AuTe2Cl (Cmcm): theory against experiment

Volume. Calculations give 26.68 Å³/atom with r²SCAN+rVV10, 27.32 Å³/atom with rev-vdW-DF2, 26.59 Å³/atom with r²SCAN+D3(BJ), 27.41 Å³/atom with r2SCAN, 28.35 Å³/atom with PET-OMat-S (machine-learned potential), 26.2 Å³/atom with PBEsol, 28.3 Å³/atom with PBE and 27.34 Å³/atom with r²SCAN+D4. Experiment gives 26.16 Å³/atom (diffraction).